First-principles data

With SevenNet-0 (machine-learned potential), we obtain for Zr<sub>2</sub>CO in P6<sub>3</sub>/mmc a Hill-averaged shear modulus G<sub>H</sub> of 74.29 GPa, a Young's modulus (Voigt–Reuss–Hill average) of 197.8 GPa, an elastic stiffness constant C<sub>11</sub> of 321.9 GPa, an elastic stiffness constant C<sub>12</sub> of 126.2 GPa, an elastic stiffness constant C<sub>13</sub> of 128.8 GPa and an elastic stiffness constant C<sub>33</sub> of 346.1 GPa. With DFT-PBE, we obtain for Al<sub>3</sub>Ag<sub>2</sub>Ni in P4/mmm (+0.75% (001) biaxial strain) an average volume per atom of 15.1 Å3/atom. With WC, we obtain for paraelectric NbLiO<sub>3</sub> a calculated bandgap of 2.47 eV. As measured, NbLiO3 (R3c) has an optical gap of 3.85 eV (single crystal, congruent composition, absorption edge at 322 nm). Calculations on MoWS<sub>2</sub>Se<sub>2</sub> in P3m1 (at a pressure of 0.5 GPa) with DFT-PBE yield a calculated smallest valence-to-conduction band gap at the same k-point of 1.188 eV. Experiment gives MoWS2Se2 (alloy, P63/mmc) an optical gap of 1.74 eV (nanostructure, UV-Vis absorbance). With DFT-PBEsol, we obtain for SiSn in Pmma (-2.4% biaxial strain in the (001) plane) a d<sub>max</sub> from Si to its first coordination shell of 2.567 angstrom and a lattice strain Δd/d<sub>0</sub> of the (001) planes of 2.070 %. With DFT-PBE, we obtain for VLiF<sub>4</sub> in I4<sub>1</sub>md (remark: doubtful: it includes the strain energy of another functional's geometry) a ΔE<sub>f</sub> of -2.85 eV per atom. With DFT (LDA), we obtain for CuSrPbO<sub>3</sub> in Imm2 a ΔE<sub>f</sub> of -1.71 eV per atom. With DFT-PBE, we obtain for Ru<sub>4</sub>Ge<sub>3</sub>Si in R3 a ΔE<sub>f</sub> of -0.34 eV per atom. Calculations on NiFe<sub>2</sub>Mn in P3m1 with SevenNet-0 (machine-learned potential) yield an elastic stiffness constant C<sub>44</sub> of 96.32 GPa, a Hill-averaged Poisson ratio of 0.295, a longitudinal acoustic velocity (polycrystalline average) of 6.718 km s⁻¹, an aggregate shear-wave velocity V<sub>S</sub> of 3.620 km s⁻¹ and a θ<sub>D</sub> from the mean sound velocity of 545.8 K. With DFT-PBEsol, we obtain for Hg2ZnSe2Te in Immm a volumetric mass density of 9.130 g/cm3, a nearest-neighbor distance averaged over all atoms of 2.776 angstrom, a unit cell dimension a of 3.958 angstrom, a cell length b of 5.693 angstrom, a c-axis lattice parameter of 12.14 angstrom and an average distance from the Hg site to its 6 nearest neighbors of 2.885 angstrom. Calculations on AlKGeO<sub>4</sub> in P31c with DFT-PBEsol yield an electron effective mass m* of 0.45 m_0. With rSCAN, we obtain for B2 AlIr in Pm-3m a mean carrier speed at the Fermi energy of 4.907 10⁵ m/s. Calculations on CoNi3Cu2Sn6 in P-3m1 with DFT-PBEsol yield a ΔE<sub>f</sub> of -0.19 eV per atom. With SevenNet-l3i5 (machine-learned potential), we obtain for ScYO<sub>3</sub> in R-3c an average volume per atom of 12.8 Å3/atom. With TPSS, we obtain for GeSn2N4 in P21/m (+3% uniaxial strain along [001]) (remark: doubtful) a m<sub>h</sub>* (harmonic average over directions) of 4.114 m_0. Calculations on InGaN2 in P3m1 (-0.75% biaxial strain in the (0001) plane) with PET-OMAD-S (machine-learned potential) (remark: without LO-TO splitting) yield a highest phonon wavenumber at q = 0 (without LO–TO splitting) of 647 cm-1.